Computed values

Calculations on C6H4BrPO2 [P1] (at 2 GPa) with rVV10 yield an atomic volume of 11.8 Å³/atom.
Calculations on SrBiFeNbO6 [R3, #146] with r²SCAN yield a magnetic moment per atom of 0.40 μB per atom.
Calculations on BaInVF6 [P3m1, #156] (120° spiral magnetic order) with PBEsol yield a mean NN distance of 2.119 Å.
With PBEsol, we obtain for Zr3GaN [Cmcm, #63] (under uniaxial strain of -2% in the [001] direction) a density of electronic states g(E) within roughly 0.2 eV on either side of the Fermi level of 0.625 states/eV per atom, an E_strain of 5.183 meV atom⁻¹ and a uniaxial normal stress (compression negative) of -4.942 GPa.
With HSE06, we obtain for CoZn [Pmmn, #59] (keeping the PdZn lattice) a density of electronic states g(E) within roughly 0.2 eV on either side of the Fermi level of 0.338 states/eV per atom, a degree of spin polarisation around E_F of -28.94 % and a highest spin moment of any atom of 1.884 μB.
Calculations on C6H18Si2S [C2/c, #15] with PBE0 yield a calculated band-gap energy of 6.67 eV.
In experiments on LaIr2 (Fd-3m), the volume is 18.92 Å³/atom (diffraction). Calculations on cubic Laves phase LaIr2 with mBEEF yield an atomic volume of 18.3 Å³/atom.
Calculations on Ti4Pd3Pt [Fmm2, #42] with SOGGA yield an atomic volume of 15.0 Å³/atom.